First-principles data

crystal  space group  theory  remark  result  experimental value
VO  Pmmn, no. 59  r2SCAN+U+rVV10  -  largest site-resolved magnetic moment 2.15 μB; saturation magnetic polarisation Js 0.00 T; ferromagnetic stabilization energy relative to the lowest competing magnetic order -347 meV per magnetic atom  -
CuGeO3  P2/m, no. 10  r2SCAN meta-GGA  -  largest site-resolved magnetic moment 0.65 μB; saturation magnetic polarisation Js 0.00 T; ferromagnetic stabilization energy relative to the lowest competing magnetic order -4 meV per magnetic atom  -
Cs13Fe4O17  I4  r2SCAN+U  -  largest site-resolved magnetic moment 2.28 μB; saturation magnetic polarisation Js 0.16 T; absolute DOS spin polarization at EF 100 %; ferromagnetic stabilization energy relative to the lowest competing magnetic order 10 meV per magnetic atom  -
K9V2P4F5  Cm, no. 8  r2SCAN meta-GGA  the magnetic order is undecided  largest site-resolved magnetic moment 1.13 μB; saturation magnetic polarisation Js 0.05 T; absolute DOS spin polarization at EF 100 %; ferromagnetic stabilization energy relative to the lowest competing magnetic order 0.0 meV per magnetic atom  -
EuGe  Cmcm, no. 63  DFT (PBE)  -  largest site-resolved magnetic moment 6.78 μB; saturation magnetic polarisation Js 1.58 T; absolute DOS spin polarization at EF 79 %; ferromagnetic stabilization energy relative to the lowest competing magnetic order 20 meV per magnetic atom  -
CuFeCr4S8  F-43m, no. 216  r2SCAN meta-GGA  -  largest site-resolved magnetic moment 3.47 μB; saturation magnetic polarisation Js 0.34 T; ferromagnetic stabilization energy relative to the lowest competing magnetic order -122 meV per magnetic atom  ordered moment 3.06 μB (powder, for Fe, neutron diffraction); Fe0.5Cu0.5Cr2S4 (alloy, cation-ordered spinel, F-43m): saturation moment per atom 0.247 μB (298 K, room temperature, not low-temperature saturation, vibrating sample magnetometer)
CsNaFeO3  C2/c, no. 15  r2SCAN+U  -  largest site-resolved magnetic moment 3.12 μB; saturation magnetic polarisation Js 0.00 T; ferromagnetic stabilization energy relative to the lowest competing magnetic order -39 meV per magnetic atom  -
K3Fe5O10  Cm, no. 8  r2SCAN+U  the magnetic order is undecided  largest site-resolved magnetic moment 3.94 μB; saturation magnetic polarisation Js 0.14 T; ferromagnetic stabilization energy relative to the lowest competing magnetic order -13 meV per magnetic atom  -
LiAgVO4  I212121  r2SCAN meta-GGA  the magnetic order is undecided  largest site-resolved magnetic moment 0.46 μB; saturation magnetic polarisation Js 0.14 T; ferromagnetic stabilization energy relative to the lowest competing magnetic order 0.9 meV per magnetic atom  -
FeAsO4  I-4  DFT (PBE)  -  largest site-resolved magnetic moment 3.57 μB; saturation magnetic polarisation Js 0.00 T; ferromagnetic stabilization energy relative to the lowest competing magnetic order -43.1 meV per magnetic atom  FeAsO4 (P21/c): ordered moment 4.01 μB (for Fe, 4.2 K, time-of-flight neutron powder diffraction)
KLiNi2O4  C2/m, no. 12  r2SCAN meta-GGA  the magnetic order is undecided  largest site-resolved magnetic moment 0.83 μB; saturation magnetic polarisation Js 0.29 T; ferromagnetic stabilization energy relative to the lowest competing magnetic order 0.0 meV per magnetic atom  -
MnFe2As3  Cmc21, no. 36  r2SCAN meta-GGA  -  largest site-resolved magnetic moment 3.37 μB; saturation magnetic polarisation Js 0.00 T; absolute DOS spin polarization at EF 0.0 %  -
Li2FeVO4  Imm2, no. 44  HSE06 hybrid DFT  -  largest site-resolved magnetic moment 3.98 μB; saturation magnetic polarisation Js 0.00 T; ferromagnetic stabilization energy relative to the lowest competing magnetic order -110 meV per magnetic atom  -
Ce2PtAs2  P63/mmc  r2SCAN meta-GGA  -  largest site-resolved magnetic moment 0.97 μB; saturation magnetic polarisation Js 0.00 T; absolute DOS spin polarization at EF 0.0 %; ferromagnetic stabilization energy relative to the lowest competing magnetic order -16 meV per magnetic atom  -
double perovskite La2NiMnO6  P21/c, no. 14  B3LYP  -  largest site-resolved magnetic moment 2.67 μB; saturation magnetic polarisation Js 0.48 T; ferromagnetic stabilization energy relative to the lowest competing magnetic order 21 meV per magnetic atom  net moment 0.495 μB/atom (roughly, at 5 K, from the saturation magnetisation, on a polycrystal); La2NiMnO6 (double perovskite): ordered moment 3 μB (ceramic, for Mn, neutron diffraction)
NiTi2O5  Cmc21, no. 36  r2SCAN+U  -  largest site-resolved magnetic moment 1.67 μB; saturation magnetic polarisation Js 0.00 T; ferromagnetic stabilization energy relative to the lowest competing magnetic order -1 meV per magnetic atom  -
Li3Cr2MoO6  C2/m, no. 12  r2SCAN meta-GGA  the magnetic order is undecided  largest site-resolved magnetic moment 2.32 μB; saturation magnetic polarisation Js 0.32 T; ferromagnetic stabilization energy relative to the lowest competing magnetic order -230 meV per magnetic atom  -
MnRhIr2Si2  Pm, no. 6  r2SCAN meta-GGA  -  largest site-resolved magnetic moment 3.91 μB; saturation magnetic polarisation Js 0.00 T; absolute DOS spin polarization at EF 0.0 %; ferromagnetic stabilization energy relative to the lowest competing magnetic order -25.4 meV per magnetic atom  -
CoHfO3  R-3, no. 148  r2SCAN+U  -  largest site-resolved magnetic moment 2.62 μB; saturation magnetic polarisation Js 0.00 T; ferromagnetic stabilization energy relative to the lowest competing magnetic order -2 meV per magnetic atom  -
CoMn2F6  P-31m  r2SCAN+U  -  largest site-resolved magnetic moment 4.27 μB; saturation magnetic polarisation Js 0.74 T; ferromagnetic stabilization energy relative to the lowest competing magnetic order -25 meV per magnetic atom  -
MnMoN2  Pbcm, no. 57  r2SCAN meta-GGA  -  largest site-resolved magnetic moment 3.81 μB; saturation magnetic polarisation Js 0.00 T; ferromagnetic stabilization energy relative to the lowest competing magnetic order -307 meV per magnetic atom  -
GdAg2Cd4  I4/mmm, no. 139  r2SCAN meta-GGA  -  largest site-resolved magnetic moment 7.22 μB; saturation magnetic polarisation Js 0.00 T; absolute DOS spin polarization at EF 0.0 %; ferromagnetic stabilization energy relative to the lowest competing magnetic order -10 meV per magnetic atom  -
MgV4O5  R3m, no. 160  r2SCAN+U  -  largest site-resolved magnetic moment 2.18 μB; ferromagnetic stabilization energy relative to the lowest competing magnetic order -393.1 meV per magnetic atom  -
KNiFeF6  P42/mmc, no. 131  r2SCAN+U  -  largest site-resolved magnetic moment 4.05 μB; saturation magnetic polarisation Js 0.00 T; ferromagnetic stabilization energy relative to the lowest competing magnetic order -106 meV per magnetic atom  -